Calculated properties

Q: What does RPBE+D3 give for a sheet of Ga2SeS (space group P3m1) (4 layers)?
A: The calculated smallest direct gap is 1.520 eV.

Q: What does HSE06@PBE give for a (0001)-oriented alpha-quartz silicon dioxide surface (space group P3221, trigonal) (5.5 Å film)?
A: The calculated smallest direct gap is 5.545 eV.
When bulk SiO2 (P42/mnm) is measured, the optical gap is 8.75 eV (single crystal, 290 K, optical absorption threshold).